Computed values

PBEsol+DMFT predicts that Ti2ZrMoTe8 [P2/m] (remark: not the ground state) has a calculated band gap of 0.00 eV. r²SCAN predicts that Te substituting for S (site 1 of 2) in Cu2CdSiS3Se [Cm] (1 in 12) has a lattice constant a of 7.888 Å, a lattice constant b of 7.863 Å, a lattice constant c of 6.557 Å, a mean distance from the doped site to its 4 nearest neighbours of 2.579 Å and a change in volume per atom of 2.536 %. PBEsol+DMFT predicts that BaSrNiSbO6 [F-43m] has a largest lasting moment of a d shell in the paramagnet of 0.653 μB, a largest instantaneous moment of a d shell of 1.384 μB and a mass enhancement of the quasiparticles of 2.384. PBEsol predicts that Sr5Ta2Sb2O15 [P3m1] (remark: doubtful: the cell and its end members may not have kept one structure) has an energy of mixing from Sr5Ta4O15 and Sr5Sb4O15 in the P-3m1 structure of -13.49 meV/atom. HSE06 predicts that Pd substituting for Rh in Ir2Rh [Immm] (1 in 9) has a density of states within about 0.4 eV of the Fermi level of 0.765 states/eV per atom. r²SCAN predicts that sulfur-site selenium (3-fold site) in Mo4GaS8 [F-43m] (doped with 3.12% selenium) has a spin polarisation near the Fermi level of -25.21 %, a net spin moment of the cell of 3.999 μB and a largest spin moment on one atom of 0.222 μB. PBEsol predicts that silicon-site bismuth in Mn3Si [P4/mmm] (1 of 8 replaced) (remark: doubtful) has a lattice constant a of 3.978 Å, a lattice constant c of 2.822 Å, a mean distance from the doped site to its 8 nearest neighbours of 2.546 Å and a change in volume per atom of 4.805 %. vdW-DF3-opt2 gives ScTiVIr2 [I-4m2] a volume of 17.7 Å³ per atom. r2SCAN+rVV10+SOC gives a neutral zirconium vacancy (next to 4 Ag and 8 Zr) in HfZr4Ag [P4/mmm] (24-atom supercell) a density of states within about 0.4 eV of the Fermi level of 1.105 states/eV per atom. HSE06 predicts that vanadium-site hafnium in VRh [P4/mmm] (1 of 16 replaced) (remark: doubtful: it includes the strain energy of another functional's geometry) has a substitution energy of -0.87 eV. r²SCAN predicts that a neutral tin vacancy in TiNbSn4 [I4/mcm] (24-atom supercell) has a density of states within about 0.4 eV of the Fermi level of 0.602 states/eV per atom. HSE06 predicts that the (10-11) surface of RhPt2Sn4 [R-3m] (7.2 Å film) has a work function of 4.25 eV. MS0 predicts that La7YHf6 [Amm2] has an energy of formation of 0.15 eV per atom. SOGGA gives a neutral zirconium vacancy (site 2 of 2) in ZrCuAl [P-6m2] (36-atom supercell) a density of states within about 0.4 eV of the Fermi level of 0.707 states/eV per atom. PBEsol predicts that the (100) surface of MnCr2TeO8 [Cmmm] (9.5 Å film) (remark: not the ground state) has a density of states within about 0.2 eV of the Fermi level of 0.421 states/eV per atom, a spin polarisation near the Fermi level of 82.01 % and a largest spin moment on one atom of 2.528 μB. rVV10 gives In2SSeTe [Cm] a lowest optical phonon at the zone centre (negative if imaginary) of -26.72 cm⁻¹. r2SCAN+rVV10 predicts that cobalt-site zinc (9-fold site) in HfCoAl [P31m] (1 of 9 replaced) has a substitution energy of 0.12 eV. optPBE-vdW gives PuBr3 [Cmcm] an energy of formation of -1.96 eV per atom. When it is measured, the formation enthalpy is -187.2 kcal/mol (298 K). PBEsol predicts that a (110)-oriented surface of ZrPd5In4 [P4/mmm] (9.4 Å thick film) (remark: doubtful) has a density of states within about 0.2 eV of the Fermi level of 0.454 states/eV per atom. PBEsol+DMFT gives lead-site nickel in rocksalt PbSe (1 of 16 replaced) (remark: doubtful: the run may have ended in a false, metastable or unconverged electronic or spin state) a largest lasting moment of a d shell in the paramagnet of 0.907 μB and a largest instantaneous moment of a d shell of 1.038 μB. r2SCAN+SOC predicts that Ti5V3Al2N6 [P3m1] has a density of states within about 0.4 eV of the Fermi level of 0.521 states/eV per atom. r²SCAN predicts that In2Cu2Sn [C2/c] has a density of states within about 0.2 eV of the Fermi level of 0.323 states/eV per atom, a shear modulus (Hill average) of 30.00 GPa, a Young's modulus (Hill average) of 78.85 GPa, a Poisson's ratio (Hill average) of 0.314, a longitudinal speed of sound in a polycrystal of 3.761 km/s and a transverse speed of sound in a polycrystal of 1.957 km/s. r²SCAN predicts that L12 TaCo3 [Pm-3m] has a lattice constant a of 3.602 Å, a density of 12.71 g/cm³, a mean distance to the nearest neighbour of 2.547 Å and a mean distance from Ta to its 12 nearest neighbours of 2.547 Å. Measurements on it find a = 3.67 Å (diffraction) and a density of 12.25 g/cm³ (α, Cu3Au type, X-ray density, metastable phase, X-ray diffraction). PBEsol gives a (010)-oriented surface of Ga2S2Te [Cc] (10.4 Å thick film) an ionization potential of 5.37 eV.